Calculated properties

PET-OMAD-S (machine-learned potential) gives InAl3N3As [P3m1] a volume of 14.2 Å^3/atom.
WC gives Nb2IrZn [P4/mmm] a volume of 15.7 Å^3/atom.
HSE06 gives Al3PtNb2 [P6_3/mmc] a volume of 15.5 Å^3/atom.
Measurements on Ca2Sb2O7 (Fd-3m) find a volume of 12.27 Å³/atom (diffraction). HSE06 predicts that calcium pyroantimonate [C2/m] has a volume of 16.2 Å^3/atom.
GGA-PBEsol gives ZnCuBa4 [P4/mmm] a volume of 38.5 Å^3/atom.
Experiment gives InAs (F-43m) a volume of 27.79 Å³/atom (diffraction). PET-MAD-S 1.6 (machine-learned potential) predicts that 2H-indium arsenide has a volume of 28.4 Å^3/atom.
r²SCAN gives Sr2Ni2OSe2F2 [I4/mmm] (at 12 GPa) a volume of 14.1 Å^3/atom.
HSE06 predicts that Ga2In2AsSbP2 [Pm] has a volume of 25.7 Å^3/atom.